First-principles data

* Co5Pd (No. 155), uniaxial strain ∥ [1-100]: -1%: EAM (force field) strain energy 0.558 meV per atom, uniaxial stress σ (positive in tension) -1.543 GPa
* umangite (Cu3Se2): PET-MAD-S 1.6 (machine-learned potential) cell volume per atom 17 Å³ per atom [experiment: volume 17.54 Å³/atom (diffraction)]
* ordered Mg0.2Cd0.8S (No. 119): PBEsol effective mass of electrons 0.15 m0
* BiSb3SeTe5 (No. 160), uniaxial strain ∥ [1-100]: +1.5%: r²SCAN+D4 (remark: doubtful: the gap is so narrow that the bands may be crossed or inverted) calculated band gap 0.1 eV